Computed values

In₃Al₃Rh₂ (space group Pmc2₁, orthorhombic)
functional: PET-OMat-S (machine-learned potential)
maximum phonon frequency at Γ (simulation cell): 327.5 cm^-1
ΔE_mix vs. Pnma RhIn₃ and Pnma RhAl₃: 68.80 meV per atom

Bi₅Ca₈S (space group I4̄, tetragonal), Bi-site Pb (site 1 of 2), 1 of 10 replaced
functional: vdW-DF3-opt2
D(E) averaged from about 0.4 eV below to about 0.4 eV above EF: 0.372 states/eV per atom

epsilon-InSe (space group P-6m2), Ti substituting for In (site 2 of 2), 1 in 16
functional: rVV10
remark: doubtful: the moment doesn't fit the electron count, so bands are partly filled on this k-mesh
net magnetic moment of the simulation cell (spin only): 0.778 μB
largest atomic spin magnetic moment: 0.561 μB

IrSc₆Te₂ (space group P31m, trigonal), Ir-site Co, 1 of 6 replaced
functional: PET-OMat-S (machine-learned potential)
ΔE_sub: 1.43 eV

AlAu₅Mg (space group P4/mmm, tetragonal), Au-site In (12-fold site), 1 of 20 replaced
functional: r2SCAN
remark: doubtful
D(E) averaged from about 0.4 eV below to about 0.4 eV above EF: 0.254 states/eV per atom

(1 1 0) MgBa₂SeO₆ surface (space group Fm3̄m, cubic), 11.2 Å thick film
functional: SOGGA
remark: doubtful: it includes the strain energy of another functional's geometry
E_surf: 1.17 J m-2

VW2 (space group I4/mmm), (001) surface, 9.2 Å film
functional: r2SCAN
work function Φ: 4.27 eV

Pt₈W (space group I4/mmm, tetragonal)
functional: r2SCAN
average volume per atom: 15.3 Å³/atom

(1 0 0) TaYO₄ surface (space group I4₁md, tetragonal), 10.4 Å thick film
functional: HSE06
electron affinity χ: 3.33 eV

2H-TaSe2 (space group P63/mmc), I substituting for Se, 1 in 16
functional: r²SCAN+rVV10
remark: doubtful: it includes the strain energy of another functional's geometry
ΔE_sub: -0.11 eV

(1 0 0) CoZr₃Ge₂ surface (space group Pnma, orthorhombic), 10.6 Å thick film
functional: r2SCAN
work function Φ: 4.01 eV

Ca2Pt2Sn (space group C2/m)
functional: rMS-RPBEl
D(E) averaged from about 0.4 eV below to about 0.4 eV above EF: 0.448 states/eV per atom

CuCo₄Ta (space group F4̄3m, cubic)
functional: optB86b-vdW
D(E) averaged from about 0.4 eV below to about 0.4 eV above EF: 1.297 states/eV per atom
spin polarization P close to the Fermi level: -44.50 %
largest atomic spin magnetic moment: 0.785 μB

ZnCdS₂ (space group I4̄m2, tetragonal), Zn-site In, 1 of 8 replaced
functional: HSE06
remark: doubtful: it includes the strain energy of another functional's geometry
ΔE_sub: 1.56 eV

PdTl₂Br₄ (space group P4/mmm, tetragonal), neutral antisite Tl on the Pd sublattice, relative to the pure elements, supercell of 28 atoms
functional: r2SCAN
formation energy: -0.21 eV

K2UO4 (space group I4/mmm), (001) surface, 6.6 Å film
functional: r²SCAN+D3(BJ)-ATM
computed Eg: 2.23 eV

MgV2Cl6 (space group C2/m), sheet, 2 layers
functional: rVV10
remark: not the ground state; doubtful
orientationally averaged effective hole mass (harmonic average): 4.330 m_0

(112̄0) GaBN₂ surface (space group P3m1, trigonal), 8.6 Å thick film
functional: AM05
E_vac − E_VBM: 5.09 eV

(1 1 0) Ta₂TiSe₄ surface (space group C2/m, monoclinic), 13.1 Å thick film
functional: PET-OMat-S (machine-learned potential)
E_surf: 0.88 J m-2

(0 1 0) Bi₂Au₃Mg₈ surface (space group Cmmm, orthorhombic), 14.6 Å thick film
functional: SevenNet-l3i5 (machine-learned potential)
E_surf: 0.31 J m-2

monoclinic ZrO2 (space group P21/c), Ge substituting for O (3-fold site), 1 in 16
functional: r²SCAN+D3(BJ)
computed max. energy gap near EF: 1.877 eV
computed highest occupied to lowest unoccupied eigenvalue gap: 1.040 eV
experiment: undoped ZrO2 (P21/c): band gap = 5.5 eV

(0 1 0) AlAu₆Y surface (space group C2/m, monoclinic), 6.5 Å thick film
functional: r2SCAN
E_surf: 1.01 J m-2

Ag₄RhSc₅ (space group P4/mmm, tetragonal)
functional: PBEsol
D(E) averaged from about 0.4 eV below to about 0.4 eV above EF: 0.891 states/eV per atom

(1 1 0) Zn₃NiZr₄ surface (space group P4/mmm, tetragonal), 4.6 Å thick film
functional: HISS
remark: doubtful: it includes the strain energy of another functional's geometry
E_surf: 1.80 J m-2